Q: What does r2SCAN+rVV10 give for zinc-blende BeS?
A: The shear modulus is 70 GPa and the Young's modulus is 170 GPa.

Task: estimate the DFT (r2SCAN) result for the (100) surface of Y2Ru [I4/mcm].
Answer: work function 2.37 eV

Q: What does derived from the RPA on the spins' coupling (on r2SCAN+U's orbitals) give for NiMnF6 [R-3] (remark: too small to rank the orders)?
A: The lead of the best antiparallel order over parallel spins by the RPA is -3 meV per magnetic atom.

Q: What does AFQMC on cohesion (with the RPA's size correction) give for P4RuSi4 [P1, triclinic]?
A: The cohesive energy by AFQMC is 4.84 eV per atom and the share of the cohesive energy that comes from correlation is 54 %.

Q: What does diffusion Monte Carlo on cohesion (with LDA's fixed nodes, against r2SCAN) give for NaMgH3 [Pnma]?
A: The correction by diffusion Monte Carlo to the cohesive energy is -0.01 eV per atom.

Task: estimate the r2SCAN+U result for CrCuO4 [P-1, triclinic].
Answer: formation energy -1.36 eV/atom

Q: What does DFT (r2SCAN) give for As4Ca3Pd7 [C2/m, monoclinic]?
A: The volume is 18.1 Å³/atom.

Q: What does DFT (r2SCAN) give for the (011) surface of CHf3Si [Cmcm, orthorhombic]?
A: The surface energy is 2.21 J/m2.

Q: What does r2SCAN+rVV10 give for SbHPOCl3F6 [Pnma]?
A: The magnetic moment is 0.00 μB/atom.

Experiment gives HfO2 (P21/c) a volume of 11.53 Å³/atom (diffraction).
Q: What does DFT (r2SCAN) give for tetragonal HfO2?
A: The volume is 11.1 Å³/atom.

Q: What does PBEsol+DMFT at 600 K with no U on the anions and a fixed double counting, paramagnetic give for N4OTi5 [Immm, orthorhombic] (double counting: fixed, bands: pbesol, kelvin: 600)?
A: The paramagnet's gap by DMFT is 0.0 eV, the mass enhancement by DMFT is 1.22, the electronic heat capacity coefficient γ by DMFT, per formula unit is 14.4 mJ/(mol K²), the paramagnet's largest lasting local moment along one axis by DMFT is 0.15 μB and the largest instantaneous local moment along one axis by DMFT is 1.504 μB.

Task: estimate the DFT (r2SCAN) result for Al3Mn4Ti2 [P-3m1, trigonal] (no spin).
Answer: shear modulus 75.6 GPa and Young's modulus 199 GPa